Mg2LaHgP3 [P6_3/mmc, #194] | PET-MAD-S 1.6 (machine-learned potential) | volume per atom 24.1 A^3/atom
NbCu2Al3 [P4/mmm, #123] | r²SCAN+SOC | volume per atom 14.1 A^3/atom
YZn2 [P-62m, #189] | SevenNet-0 (machine-learned potential) | volume per atom 20.3 A^3/atom
Rb3NaH4Po4 [Imm2, #44] | DFT (PBEsol) | volume per atom 30.7 A^3/atom
Pb3SeTe2 [P-3m1] | hybrid DFT (HSE06) | volume per atom 32.8 A^3/atom
Cd5SSe3Te [I4mm, #107] | vdW-DF-cx | volume per atom 23.0 A^3/atom
orthorhombic NiSi [Pnma, #62] | LAK | volume per atom 12.2 A^3/atom [measured: volume 12.15 Å³/atom (diffraction)]
PtAu [P4/nmm, #129], 2 + 2 superlattice | PET-MAD-S 1.6 (machine-learned potential) | volume per atom 16.5 A^3/atom
Mg2SiGe2 [Cm, #8] | hybrid DFT (HSE06) | volume per atom 21.1 A^3/atom
SrZn2F6 [C2/m, #12], -2.4% biaxial strain in the (001) plane | SevenNet-l3i5+D3(BJ) (machine-learned potential) | volume per atom 14.7 A^3/atom
AlSc3Ru2 [P4/mmm, #123] | DFT (r2SCAN) | volume per atom 17.4 A^3/atom
CsBeBrCl2 [Cc, #9] | r²SCAN+D3(BJ) | volume per atom 29.4 A^3/atom
Rb2CuAuC4 [Pmmm, #47], at 0.5 GPa | DFT (r2SCAN) | volume per atom 25.0 A^3/atom
cubic BaF2 [Fm-3m, #225], started as fluorite | DFT (r2SCAN) | volume per atom 19.7 A^3/atom [measured: volume 19.86 Å³/atom (diffraction)]
Mg3Hf3Ir3In2Ga [Imm2, #44] | DFT (PBEsol) | volume per atom 17.0 A^3/atom
CsYZnSe3 [Cmcm, #63] | vdW-DF3-opt2 | volume per atom 29.4 A^3/atom [measured: volume 29.82 Å³/atom (153 K, diffraction)]
ZnRuGa [Pmmm, #47] | SevenNet-l3i5 (machine-learned potential) | volume per atom 17.6 A^3/atom
GaAl2P2Sb [I-4m2], +3% biaxial strain in the (001) plane | DFT (r2SCAN) | volume per atom 23.9 A^3/atom
InS [Pnnm] | MACE-MPA-0 (machine-learned potential) | volume per atom 24.9 A^3/atom [measured: volume 23.29 Å³/atom (diffraction)]
HfCuAl5 [P4/mmm, #123] | MS2 | volume per atom 16.4 A^3/atom
La3N2S [P-3m1, #164] | hybrid DFT (HSE06) | volume per atom 20.5 A^3/atom
CoPt2Ni [P2/m, #10], +2.4% biaxial strain in the (001) plane | EAM (force field) | volume per atom 13.1 A^3/atom
RhB [P6_3/mmc, #194] | DFT (LDA) | volume per atom 9.8 A^3/atom
YCuSn [P6_3mc, #186] | HISS | volume per atom 21.6 A^3/atom